Computed values

Crystal & Space group & Method & Result & measured \\
\hline
rock-salt EuS & Fm-3m & revPBE & c$_{33}$ 117 GPa; c$_{44}$ 27.9 GPa; c$_{66}$ 27.9 GPa & C44 27.3 GPa (NaCl type, single crystal) \\
wurtzite ZnO & - & r2SCAN+D4 & calculated E$_{gap}$ 1.25 eV & band gap 3.37 eV (powder, 10 K, photoluminescence) \\
CuSiO$_{3}$·H$_{2}$O dioptase & - & vdW-DF-cx & bulk modulus B 90 GPa & - \\
scheelite-type BaWO$_{4}$ & #88 & SCAN & modulus of elasticity in shear (isotropic) 28.0 GPa; orientation-averaged Young's modulus 73.3 GPa; ν (polycrystalline) 0.309; c$_{11}$ 104 GPa; c$_{12}$ 58.5 GPa; c$_{13}$ 43.7 GPa & - \\